Computed values

compound, symmetry, case, functional, result, experiment
D019 SnFe₃, P6₃/mmc, "ε_[11̄00] = +0.5%, uniaxial", r2SCAN, electronic DOS in a window of about ±0.2 eV centered on the Fermi energy 0.535 states/eV per atom; spin polarisation near the Fermi level -32.02 %; maximum local spin moment 2.797 Bohr magnetons, "unstrained SnFe3 (D0_19, P63/mmc): ordered moment = 2.27 μB (for Fe, 77 K)"
SrMnGe, P4/nmm, -1% uniaxial strain along [001], WC, electronic DOS in a window of about ±0.2 eV centered on the Fermi energy 0.681 states/eV per atom; spin polarisation near the Fermi level -29.25 %; maximum local spin moment 2.208 Bohr magnetons, "unstrained SrMnGe (P4/nmm): ordered moment = 3.29 μB (for Mn, at a low temperature, by neutron diffraction)"
Ca3GaO, Pm-3m, -, WC, electronic DOS in a window of about ±0.2 eV centered on the Fermi energy 0.734 states/eV per atom, -
LaSrSbS, R3m, using the SrLaAsS cell parameters, PBEsol, electronic DOS in a window of about ±0.2 eV centered on the Fermi energy 0.144 states/eV per atom, -
cobalt aluminum germanide (CoAlGe), P4/nmm, (110)-plane biaxial strain: +2%, PBEsol, electronic DOS in a window of about ±0.2 eV centered on the Fermi energy 0.458 states/eV per atom; spin polarisation near the Fermi level 21.62 %; maximum local spin moment 0.386 Bohr magnetons; strain-induced change in total energy 9.178 meV/atom; direction-averaged in-plane stress σip (positive for tension) 5.352 GPa, -
titanium silver boride (Ti₂AgB₂), Cmmm, -, r2SCAN, electronic DOS in a window of about ±0.2 eV centered on the Fermi energy 0.473 states/eV per atom, -
γ-TiCu, P4/nmm, +1.5% shear strain between [100] and [001], LDA, electronic DOS in a window of about ±0.2 eV centered on the Fermi energy 0.621 states/eV per atom; ⟨vF⟩ 3.847 10⁵ m/s, -
intermetallic LaRhIn₂, Cmcm, -, WC, electronic DOS in a window of about ±0.2 eV centered on the Fermi energy 0.456 states/eV per atom, -
intermetallic WPtCd, P4/nmm, (001)-plane biaxial strain: -3%, WC, electronic DOS in a window of about ±0.2 eV centered on the Fermi energy 0.403 states/eV per atom, -
intermetallic LiCuZn₂, P6₃/mmc, -, HLE17, electronic DOS in a window of about ±0.2 eV centered on the Fermi energy 0.432 states/eV per atom, -
LaIr2Al2, I4/mmm, on the lattice of LaIr2Ga2, r2SCAN+SOC, electronic DOS in a window of about ±0.2 eV centered on the Fermi energy 0.503 states/eV per atom, -
Pd2Ga3, P-3m1, -, WC, electronic DOS in a window of about ±0.2 eV centered on the Fermi energy 0.276 states/eV per atom, -